BaPbMnS3 [Cmcm] by r2SCAN+rVV10 → Mn spin moment magnitude (with SOC) 4.06 Bohr magnetons
Mg<sub>2</sub>Pt<sub>3</sub>Ga<sub>2</sub> [R-3m] by DFT (r2SCAN) → free-carrier plasma frequency 5.52 eV, root mean square (RMS) electron velocity on the Fermi surface 9.87 ×10⁵ m/s, figure of merit ρ<sub>0λ</sub> 16.6 ×10⁻¹⁶ Ω m², ω<sub>p</sub>,min 1.81 eV, largest principal plasma frequency 6.64 eV, best-axis ρλ 11.5 ×10⁻¹⁶ Ω m²
KCuPO4 [Cmce] by DFT (r2SCAN) → electron effective mass along [100] 4.4 m_0
KMnF3 [Pnma] by hybrid DFT (HSE06) → largest absolute integrated magnetization in any Mn atomic sphere 4.25 Bohr magnetons [measured: ordered moment 4.8 μB (for Mn, give or take 0.2, at 10 K, by neutron diffraction, on a powder)]
Ca5Rh2Au2 [Cmce] by DFT (r2SCAN) → CIELAB lightness L* 75, a* value 3, yellowness (b*) 1, CIE 1976 a,b chroma 3
Sc<sub>6</sub>Ga<sub>2</sub>C [Fm-3m] by DFT (r2SCAN) → EFG tensor eigenvalue V<sub>zz</sub> for Sc -6.07 ×10²¹ V/m², asymmetry parameter of the electric field gradient at Sc 0.00, Sc quadrupolar coupling magnitude 32.3 MHz, highest Sc NQR frequency 6.92 MHz, EFG tensor eigenvalue V<sub>zz</sub> for Ga 0.00 ×10²¹ V/m², EFG tensor eigenvalue V<sub>zz</sub> for C 0.00 ×10²¹ V/m²
Co<sub>2</sub>Zn [I4/mmm] by DFT (r2SCAN) → net magnetic moment μ 1.09 μB per atom
RbNaPbO3 [C2/c] by r2SCAN shifted to the HSE06 gap → calculated onset energy in excess of the band gap E<sub>g</sub> 0.08 eV, absorption threshold for vertical transitions at α = 10 μm⁻¹ 3.54 eV, direct contribution to the absorption coefficient at 589 nm 0.00 per μm, ideal PCE at 0.5 μm absorber thickness (direct transitions only) 7.9 %